compound & space group & system & functional & remark & result & experiment \\
\hline
Sc$_{3}$Zr$_{3}$Ni$_{2}$ & Pmc2$_{1}$, no. 26 & - & r2SCAN & - & ρ 5.34 g cm⁻³; energy above the convex hull of competing phases 61 meV per atom; cohesion energy 5.02 eV atom⁻¹; electronic DOS g(E$_{F}$) 1.09 per eV per atom & - \\
LiSc$_{2}$(SH)S$_{3}$ & Pm, no. 6 & - & r2SCAN & - & calculated energy gap 1.88 eV & - \\
AlSbO$_{3}$ & R$\bar{3}$, no. 148 & - & r2SCAN+rVV10 & - & net magnetic moment μ 0.00 μB per atom & - \\
Cu$_{2}$CdSnTe$_{2}$S$_{2}$ & Fmm2, no. 42 & - & r2SCAN+rVV10 & - & ρ 5.61 g cm⁻³; energy above the convex hull of competing phases 58 meV per atom; cohesion energy 3.37 eV atom⁻¹ & - \\
PrMo$_{6}$S$_{8}$ & R$\bar{3}$, no. 148 & - & r2SCAN & - & shear modulus G 48 GPa; Young modulus 122 GPa & - \\
Cs$_{3}$SbO$_{4}$ & Pmmn, no. 59 & - & r2SCAN+rVV10 & - & net magnetic moment μ 0.00 μB per atom & - \\
Ba$_{24}$Ir(BO$_{3}$)$_{8}$P$_{7}$ & P3m1, no. 156 & - & r2SCAN & - & V/N 22.1 Å^3/atom & - \\
AcBiO$_{2}$Te & I4mm, no. 107 & - & HSE06 & - & calculated energy gap 1.26 eV & - \\
ordered Ge$_{0.25}$Si$_{0.75}$C & Pmn2$_{1}$, no. 31 & (210) slab & r2SCAN+rVV10 & - & E$_{surf}$ 2.69 J/m^2 & - \\
Al2CTe & I-42d & - & the study of doping limits (r2SCAN, against HSE06's band edges) & - & E$_{F}$ − E$_{V}$ at the p-type doping limit 0.55 eV; n-type doping limit below the conduction band minimum -1.62 eV & - \\
MgZnBe2Te4 & Pc & - & HSE06 & - & calculated smallest direct gap 2.89 eV; calculated SOC-corrected band gap 2.58 eV & - \\
Ni$_{4}$Hg$_{2}$Ga$_{3}$ & I4/mmm, no. 139 & (001) slab, spin-unpolarized & r2SCAN & - & E$_{surf}$ 0.55 J/m^2 & - \\
NaGdSi$_{2}$N$_{4}$ & Pca2$_{1}$, no. 29 & - & HSE06 & the magnetic order is undecided & largest atom-resolved magnetic moment 6.92 μ_B; J$_{s}$ 0.86 T; lowest energy among non-FM spin configurations, referenced to FM 0.0 meV per magnetic atom & - \\
KTlLa$_{4}$O$_{4}$Te$_{3}$ & P4/mmm, no. 123 & - & r2SCAN & - & V/N 25.0 Å^3/atom & - \\
Ca$_{2}$BiI & R$\bar{3}$m, no. 166 & - & HSE06 with spin-orbit coupling where it matters, at 300 K & - & density of states effective mass of holes calculated with the HSE06 hybrid functional 0.41 m0 & - \\
SrCaBiTaO$_{6}$ & R3, no. 146 & (11$\bar{2}$0) slab & r2SCAN & - & E$_{surf}$ 0.98 J/m^2 & - \\
ordered ZnGa$_{1.5}$Al$_{0.5}$O$_{4}$ & R$\bar{3}$m, no. 166 & - & HSE06 & - & calculated energy gap 4.70 eV & - \\
TaNbBC & Cmcm, no. 63 & - & r2SCAN & - & ΔH$_{f}$ -0.73 eV atom⁻¹ & - \\
Li$_{2}$SiSe$_{3}$ & Cmc2$_{1}$, no. 36 & (100) slab, against: water & HSE06, as a correction to r2SCAN+rVV10 & - & ionization potential from the HSE06 hybrid functional 6.21 eV; electron affinity (EA) from the HSE06 hybrid functional 2.93 eV & - \\
TiAlBiPbO₆ & P4₂/m & - & PBEsol & - & ρ 7.19 g cm⁻³; energy above the convex hull of competing phases 19 meV per atom & - \\
Cs$_{18}$O$_{5}$Te$_{3}$ & P2$_{1}$/m, no. 11 & - & r2SCAN & - & net magnetic moment μ 0.00 μB per atom & - \\
CsZn4Ga3Al2Te3Se9 & P1 & (010) surface & r2SCAN+rVV10 & - & E$_{surf}$ 0.50 J/m^2 & - \\
KY$_{2}$SbTe$_{2}$ & P$\bar{3}$m1, no. 164 & - & r2SCAN+rVV10 & - & net magnetic moment μ 0.00 μB per atom & - \\
K$_{2}$TiS$_{3}$ & C2/c, no. 15 & - & r2SCAN+rVV10 & - & bulk modulus B$_{0}$ 31 GPa & - \\
SrCu$_{2}$GeSe$_{4}$ & Ama2, no. 40 & - & r2SCAN & - & smallest principal value of the conduction-band effective mass tensor 0.43 m0; m*$_{e}$ along the heaviest axis 1.18 m0; energy separation to the next conduction band at the CBM 0.74 eV; minimum energy separation to the next conduction band for states near the CBM 0.49 eV; absolute CBM offset between spin channels 0.00 eV; smallest principal effective mass of holes 0.44 m0 & - \\
K$_{3}$La$_{4}$InSe$_{8}$ & R$\bar{3}$m, no. 166 & - & r2SCAN+rVV10 & - & bulk modulus B$_{0}$ 37 GPa & - \\
Mn$_{3}$ZnGa$_{4}$ & P4/mmm, no. 123 & - & r2SCAN & - & bulk modulus B$_{0}$ 91 GPa & - \\
Mg$_{3}$In$_{2}$Si$_{3}$O$_{12}$ & Pnma, no. 62 & ion: Cu, by: interstitial, directions: 1 & a search for hops corrected in HSE06 (with a learned potential, which alone relaxed some or all structures) & - & lowest barrier to long-range interstitial Cu migration with the HSE06 hybrid functional 2.59 eV & - \\
YBiO$_{2}$Cl$_{2}$ & Pmm2, no. 25 & (001) slab & r2SCAN & - & E$_{surf}$ 0.08 J/m^2 & - \\
HoInS$_{2}$ & R$\bar{3}$m, no. 166 & - & HSE06 & 4f levels left out & calculated smallest direct gap 2.59 eV; calculated SOC-corrected band gap 1.43 eV & - \\
Be$_{2}$AlSbTe$_{2}$ & Cmc2$_{1}$, no. 36 & - & r2SCAN+rVV10 & - & ρ 4.76 g cm⁻³; energy above the convex hull of competing phases 50 meV per atom; cohesion energy 3.56 eV atom⁻¹ & - \\
monoclinic double perovskite strontium yttrium niobate & - & - & PBEsol & - & V/N 13.9 Å^3/atom & volume 14.05 Å³/atom (293 K, diffraction) \\